r2SCAN+rVV10 run on YbO (ytterbium monoxide) in #225 finished: theoretical band gap E_g = 0.0 eV; vs measured: YbO (Fm-3m): band gap 0.25 eV (film, optical absorption)
hybrid DFT (HSE06) run on HfZrO₄ (HZO) in #14 finished: theoretical band gap E_g = 5.4 eV
hybrid DFT (HSE06) run on Sn₁₃O₁₀F₆ in #15 finished: theoretical band gap E_g = 3.0 eV
an optimally tuned hybrid with spin-orbit coupling run on Mg2CdSeS2 in Cmc21 finished: theoretical band gap E_g = 4.2 eV